Computed values

PNbSe4 [Cmmm] was studied in PBEsol, where its theoretical band gap equals 0.00 eV.
MnNiPdPt [Pmmm] (external pressure of 8 GPa) was studied in PET-OMat-S (machine-learned potential), where its volume equals 13.2 Å³ per atom.
ordered W0.25Mo0.75S2 [Imm2] (+2% (010) biaxial strain, out-of-plane dimension fixed) was studied in PBE+D3(BJ), where its mean electron mass equals 0.64 electron masses.
BeLiN [P21/c] was studied in PBEsol, where its volume equals 8.4 Å³ per atom. When it is measured, the volume is 8.58 Å³/atom (diffraction).
Within r²SCAN, Ga2Ta3 [P4/mbm] (on the lattice of Be2Ta3) is found to have a density of states within about 0.2 eV of the Fermi level of 0.259 states/eV per atom.
Within PBEsol, Cd4S2SeTe [P3m1] (remark: doubtful) is found to have a shear modulus (Hill average) of 11.56 GPa, a Young's modulus (Hill average) of 32.28 GPa, an elastic constant C11 of 66.06 GPa, an elastic constant C12 of 50.50 GPa, an elastic constant C13 of 37.77 GPa and an elastic constant C33 of 84.71 GPa.
Within PET-OMat-S (machine-learned potential), cubic chromium mononitride (remark: not the ground state) is found to have a shear modulus (Hill average) of 136.0 GPa, a Young's modulus (Hill average) of 332.8 GPa, an elastic constant C11 of 452.6 GPa, an elastic constant C12 of 74.10 GPa, an elastic constant C44 of 108.8 GPa and a Poisson's ratio (Hill average) of 0.223. In the lab, it shows a Young's modulus of 400 GPa (298 K). In the lab, CrN (Fm-3m) shows a C11 of 540 GPa (film, X-ray diffraction strain analysis of a polycrystalline coating) and a Poisson's ratio of 0.22 (film).
Within HSE03, cubic indium(III) nitride is found to have a theoretical band gap of 0.22 eV. Measurements on it find a band gap of 0.61 eV (zincblende, direct).
MgTe [F-43m] was studied in PBE0, where its theoretical band gap equals 4.05 eV. Measurements on it find a band gap of 3.5 eV (quoted in the Experimental column of Table 1).
BiSbTe3 [P3m1] (external pressure of 0.5 GPa) was studied in MACE-MPA-0+D3(BJ) (machine-learned potential), where its volume equals 32.3 Å³ per atom.
ordered Mg0.75Zn0.25O [Imm2] (+2% [100] uniaxial strain) was studied in HSE06@PBE, where its theoretical band gap equals 4.06 eV.
Within LDA, N4TiV2Zr [P2/m] (+2.4% (001) biaxial strain) (remark: doubtful) is found to have a theoretical band gap of 0.00 eV.